Computed values

With DFT (r2SCAN), we obtain for ordered InP0.8As0.2 (space group R3m) (+6.75% shear strain between [0001] and [1-100]) a theoretical minimum direct energy gap of 0.606 eV. Calculations on ThPd2Si2 (space group I4/mmm) (+2.4% biaxial strain in the (001) plane) with SevenNet-l3i5 (machine-learned potential) (remark: without LO-TO splitting) yield a highest Γ-point phonon frequency of 413 cm-1. Calculations on Cd2OSe (space group R-3m) with PBE+U yield a theoretical bandgap of 0.00 eV. Calculations on h-BN (space group P63/mmc) (-1% biaxial strain in the (0001) plane) with HSE06@PBE yield a theoretical minimum direct energy gap of 4.919 eV. Experimentally, BN (hexagonal (h-BN), P63/mmc) has a smallest direct gap of 6.45 eV (film, doped, 300 K, photocurrent excitation spectroscopy). Calculations on Sc2GeSiO7 (space group Cm) with DFT-PBEsol yield an average volume per atom of 11.9 A^3/atom. With Tersoff (force field), we obtain for GeSi11 (space group Cm) (-1.6% biaxial strain in the (001) plane) an average volume per atom of 19.8 A^3/atom. With DFT-PBE, we obtain for ZrGeSb (space group P4/nmm) (+3% shear strain between [100] and [001]) a mean density of states in a window of roughly ±0.2 eV centred on EF of 0.367 states/eV per atom, a strain energy of 4.285 meV per atom and a tangential stress of 2.139 GPa. Calculations on a freestanding sheet of SnSe2 with DFT (LDA) yield a theoretical bandgap of 0.66 eV. With DFT-PBE, we obtain for a freestanding sheet of CrWO6 (remark: doubtful) an ionisation energy of 8.89 eV. Calculations on ordered CuIn0.5Al0.5O2 (space group C2/m) (+1.6% uniaxial strain along [010]) with DFT (LDA) yield a strain energy of 1.472 meV per atom and a uniaxial stress (+ tensile, − compressive) of 2.779 GPa. Calculations on AlIn2N3 (space group P-3m1) with DFT-PBE yield a cell length a of 3.179 angstrom, a lattice constant c of 7.877 angstrom, a calculated density of 7.194 g/cm³, an average distance from each atom to its closest neighbor of 2.222 angstrom, a d_min(Al–first shell) of 2.140 angstrom and a distance from aluminum to the furthest atom in its first coordination sphere of 2.140 angstrom. With PBE0@PBE, we obtain for ZrBa2GeO6 (space group Amm2) (on the lattice of Pb2ZrGeO6) a theoretical bandgap of 5.23 eV. With MEAM (force field), we obtain for Pd (space group Fm-3m) (+2% biaxial strain in the (001) plane) an average volume per atom of 14.8 A^3/atom. Measurements on unstrained Pd (Fm-3m) find a volume of 14.71 Å³/atom (diffraction). Calculations on Lu (space group P63/mmc) with DFT-PBE yield a mean density of states in a window of roughly ±0.2 eV centred on EF of 1.718 states/eV per atom and a mean Fermi velocity ⟨vF⟩ of 2.922 10⁵ m/s. With DFT-PBE, we obtain for Cr3NiB6 (space group Amm2) a maximum site-projected spin moment of 1.040 μ_B. With rSCAN, we obtain for ordered Ga0.5Al0.5As0.25P0.75 (space group Fmm2) (-1% uniaxial strain along [010]) a harmonic average of the effective mass of holes over crystal directions of 0.264 mₑ. With DFT-PBE, we obtain for BaSrCrBiS6 (space group F-43m) a calculated density of 4.494 g/cm³, an average distance from each atom to its closest neighbor of 2.606 angstrom, a cell length a of 10.01 angstrom and a mean first-shell distance at the S site of 2.329 angstrom. With GLLB-SC, we obtain for MgCu2TiO4 (space group C2/m) a theoretical bandgap of 2.55 eV. Calculations on AgCuS (space group Cmcm) (-3.6% biaxial strain in the (010) plane) with DFT-PBE yield an average volume per atom of 18.4 A^3/atom. In the lab, unstrained AgCuS (Cmcm) shows a volume of 18.00 Å³/atom (diffraction). Calculations on Cs2SiCl3I3 (space group R3m) with PET-OMat-S (machine-learned potential) yield a formation energy from the elements of -1.33 eV atom⁻¹. Calculations on MnWO4 (space group Cmmm) (no spin) with revPBE yield a mean density of states in a window of roughly ±0.4 eV centred on EF of 0.773 states/eV per atom. With DFT-PBE, we obtain for Sc3NTe3 (space group P-62m) a mean density of states in a window of roughly ±0.2 eV centred on EF of 0.076 states/eV per atom. With DFT (LDA), we obtain for AlCrHfC (space group P63mc) (on the lattice of TiCrAlC) a mean density of states in a window of roughly ±0.2 eV centred on EF of 0.618 states/eV per atom and a maximum site-projected spin moment of 0.001 μ_B. With MACE-MPA-0 (machine-learned potential), we obtain for Al2ZnO4 spinel (space group Fd-3m) a formation energy from the elements of -2.78 eV atom⁻¹. When Al2ZnO4 (Fd-3m) is measured, the formation enthalpy is -2071.1 kJ/mol (cubic, 298 K).